Computed values

## body-centered cubic Mo, (110) facet, 11.1 Å film
LDA results
work function: 4.79 eV
measured: work function = 4.95 eV ((110) face)

## Sn$_{4}$Ge$_{3}$ (space group C2/m), (001) facet, 12.3 Å film
GGA-PBE results
work function: 4.16 eV

## zinc-blende GaSb, (110) facet, 8.8 Å film
r²SCAN results
average nearest-neighbour interatomic distance: 2.643 Å
film thickness (nucleus to nucleus): 7.088 Å
shortest interatomic distance: 2.630 Å

## Hf$_{3}$Sb (space group P6$_{3}$/mmc)
LDA results
remark: doubtful: it includes the strain energy of another functional's geometry
formation enthalpy: -0.27 eV per atom

## Pb2FeNbO6 (space group Pmm2), N substituting for O (next to 2 Nb), 16.7% N
r²SCAN results
remark: not the ground state; doubtful: the moment doesn't fit the electron count, so bands are partly filled on this k-mesh
total spin moment per cell: 4.122 μB
highest spin moment of any atom: 3.441 μB

## PbSnSi$_{4}$C$_{3}$Ge$_{3}$ (space group Cm)
PBEsol+D3(BJ) results
remark: doubtful: it includes the strain energy of another functional's geometry
mixing enthalpy with respect to Cm Sn$_{2}$Si$_{4}$C$_{3}$Ge$_{3}$ and Cm Pb$_{2}$Si$_{4}$C$_{3}$Ge$_{3}$: 33.64 meV per atom

## PdCo (space group P$\bar{6}$m2), (11$\bar{2}$0) facet, 6.6 Å film
MACE-MPA-0 (machine-learned potential) results
E$_{surf}$: 1.62 J/m2

## Al$_{6}$YLa (space group P$\bar{6}$m2), (11$\bar{2}$0) facet, 12.9 Å film
r²SCAN results
work function: 3.65 eV

## AlVO$_{3}$ (space group R$\bar{3}$), (0001) facet, 18.2 Å film
GGA-PBE results
density of states within about 0.2 eV of the Fermi energy: 0.625 states/eV per atom
spin polarization around the Fermi energy: 100 %
highest spin moment of any atom: 2.016 μB

## ordered RuGa$_{0.5}$Al$_{0.5}$ (space group P4/mmm), neutral Vac$_\text{Al}$ center, 32-atom cell
GGA-PBEsol results
density of states within about 0.4 eV of the Fermi energy: 0.880 states/eV per atom

## NiTiSi$_{4}$ (space group R$\bar{3}$m), (11$\bar{2}$0) facet, 5.5 Å film
GGA-PBEsol results
E$_{surf}$: 1.70 J/m2

## PdCuSi3Ge (space group R3m)
r²SCAN+rVV10 results
formation enthalpy: 0.05 eV per atom

## 3C-AlN
GGA-PBEsol results
calculated energy gap: 3.18 eV
measured: band gap = 5.34 eV (zincblende)

## WMoSi4, (100) film, about 8 Å thick ({001} on the underlying tetragonal axes), with As for the outermost Si
r²SCAN results
work function: 4.90 eV

## PtLi (space group P$\bar{6}$m2)
GGA-PBE results
cell parameter a: 2.754 Å
unit cell dimension c: 4.239 Å
mass density: 12.05 g/cm3
average nearest-neighbour interatomic distance: 2.649 Å
shortest interatomic distance: 2.649 Å
measured: a = 2.728, c = 4.226 Å (diffraction)

## CoMnP (space group Pnma)
GGA-PBEsol results
formation enthalpy: -0.72 eV per atom